Computed values

triclinic Li3SrAlO4 [P-1] by r2SCAN+rVV10 → incompressibility 94 GPa
hexagonal RbNbTe2 [P63/mmc] by r²SCAN → incompressibility 46 GPa
orthorhombic Sc2TiO5 [Pnma] by r²SCAN → incompressibility 181 GPa
β-MoO3 [P21/c] by r2SCAN+U → incompressibility 40 GPa
cubic Tb4MgNi [F-43m] by r²SCAN → incompressibility 52 GPa
trigonal LuCdAsSe [P3m1] by r2SCAN+rVV10 → incompressibility 68 GPa
rhombohedral LaPaO4 [R-3m] by r²SCAN → incompressibility 188 GPa
orthorhombic InGaO3 [Pnma] by r²SCAN → incompressibility 154 GPa
tetragonal TaZn2Ga [P4/mmm] by r²SCAN → incompressibility 148 GPa
MnRuIrSn [F-43m] by r²SCAN → incompressibility 210 GPa
tetragonal TlInTe2 by r²SCAN → incompressibility 23 GPa; vs expt.: bulk modulus = 19.4 GPa (tetragonal TlSe-type (B37), powder, high-pressure synchrotron XRD)
orthorhombic NaSiAsTe [Pca21] by r²SCAN → incompressibility 27 GPa